We ran RPBE on W2Al3 (Fmmm) and found that its density of states within about 0.2 eV of the Fermi level is 0.478 states/eV per atom.
We ran optB88-vdW on an atomically thin sheet of WTe2 (tungsten telluride) and found that its electron affinity is 3.27 eV.
We ran GGA-PBE on Li6BSi2 (P-62m) (remark: doubtful) and found that its density of states within about 0.2 eV of the Fermi level is 0.291 states/eV per atom.
We ran LDA on Föppl-structure dilithium peroxide (ε_biax = +1.5% in the (0001) plane) and found that its mean electron mass is 0.93 m_e.
We ran GGA-PBE on SrCaO2 (R-3m) (uniaxially strained by +2.4% along [0001], zero transverse strain) and found that its mean distance to the nearest neighbour is 2.505 Å, its shortest distance from Ca to its first shell of neighbours is 2.482 Å and its longest distance from Ca to its first shell of neighbours is 2.482 Å.
When CuSnO2 (Imma) (+2% biaxial strain in the (100) plane) is calculated with GGA-PBEsol, the volume is 17.3 Å³/atom.
When SnSb2P2I2 (R3m) is calculated with LDA, the energy of formation is -0.06 eV/atom.
When CaSe2 (I4/mmm) (+3% uniaxial strain along [001]) is calculated with PET-MAD-S 1.6+D3(BJ) (machine-learned potential), the lowest optical phonon at the zone centre (negative if imaginary) is 33.15 cm⁻¹.
When MoFeNi (P21/m) is calculated with GGA-PBE, the energy of formation is 0.02 eV/atom.
We ran GGA-PBE on In4SiGe3O14 (R-3m) (-3% [1-100] uniaxial strain) and found that its theoretical smallest direct gap is 1.261 eV.
When CuZn3O4 (P3m1) is calculated with MACE-MPA-0 (machine-learned potential) (remark: without LO-TO splitting), the top optical phonon is 491 cm-1.
We ran PBE+D3(BJ) on InGaSSe (P-6m2) (uniaxially strained by -3% along [0001], zero transverse strain) (remark: without LO-TO splitting) and found that its top optical phonon is 320 cm-1.
When PbCd5S2Se4 (Cm) (+1.5% [010] uniaxial strain) is calculated with GGA-PBEsol, the energy relative to the unstrained cell is 0.708 meV/atom and the uniaxial stress, positive in tension is 0.585 GPa.
We ran GGA-PBEsol on Co3Ni2Si10 (Immm) (-1.5% biaxial strain in the (001) plane) and found that its longest distance from Co to its first shell of neighbours is 2.301 Å and its strain normal to the (001) plane is 1.134 %.
We ran GGA-PBEsol on Na2Li3F5 (I4/mmm) and found that its volume is 10.1 Å³/atom.
In experiments on GaAs (F-43m), the band gap is 1.42 eV (zincblende, 300 K, spectroscopic ellipsometry). We ran PBE0 on zinc-blende gallium(III) arsenide and found that its theoretical smallest direct gap is 1.447 eV.
When AlMo (Cmmm) is calculated with GGA-PBEsol (remark: doubtful), the mean Fermi velocity is 6.559 10⁵ m/s.
We ran GGA-PBE on an atomically thin sheet of WReS3Se (remark: doubtful) and found that its work function is 4.38 eV.
We ran GGA-PBE on TaIrO4 (Cmmm) and found that its volume is 11.5 Å³/atom.
When Zn8S7Se (Pm) (uniaxially strained by +3% along [010], zero transverse strain) is calculated with PET-MAD-S 1.6+D3(BJ) (machine-learned potential), the energy relative to the unstrained cell is 6.225 meV/atom and the uniaxial stress, positive in tension is 3.388 GPa.
When SnO2 (P42/mnm) is measured, the band gap is 3.47 eV (298 K). We ran PBEsol+D3(BJ) on rutile SnO2 (P42/mnm) and found that its theoretical smallest direct gap is 0.891 eV.
We ran GFN1-xTB (tight binding) on Ge3C2 (Imm2) (under an applied pressure of 4 GPa) and found that its volume is 14.2 Å³/atom.
When SiGe2N4 (I-42d) (-1% biaxial strain in the (001) plane) is calculated with GGA-PBEsol, the energy relative to the unstrained cell is 1.965 meV/atom and the mean in-plane stress, positive in tension is -2.782 GPa.
When Pb2SbTaO6 (Amm2) is calculated with r²SCAN (remark: doubtful: it includes the strain energy of another functional's geometry), the energy of formation is -1.84 eV/atom.
We ran revTPSS on Sc3Mn3Sn2 (P-6m2) and found that its net moment is 1.10 μB/atom.
When a sheet of NdLaSe6 is calculated with GGA-PBEsol, the net moment is 0.36 μB/atom.
We ran PBE+D3(BJ) on ZrTiSe4 (P2/m) (ε_biax = -1.5% in the (100) plane) and found that its energy relative to the unstrained cell is 4.388 meV/atom and its mean in-plane stress, positive in tension is -2.008 GPa.
When RbBiO3 (Pm-3m) is calculated with GGA-PBEsol, the lattice constant a is 4.257 Å, the density is 7.369 g/cm³ and the mean distance to the nearest neighbour is 2.305 Å.
When Al4Zr2C5 (R-3m) (+1.5% biaxial strain in the (0001) plane) is calculated with WC, the theoretical band gap is 0.00 eV.
We ran LDA on GaVO2Se2 (P-6m2) (at the lattice parameters of InVO2Se2) and found that its largest spin moment on one atom is 0.000 μB.
In experiments on CuRh2O4 (I41/amd), the volume is 10.76 Å³/atom (295 K, diffraction). When CuRh2O4 (Fd-3m) is calculated with GGA-PBEsol, the volume is 10.9 Å³/atom.
We ran r²SCAN on TiPdSi2 (P4/mmm) and found that its density of states within about 0.2 eV of the Fermi level is 0.465 states/eV per atom and its mean Fermi velocity is 4.693 10⁵ m/s.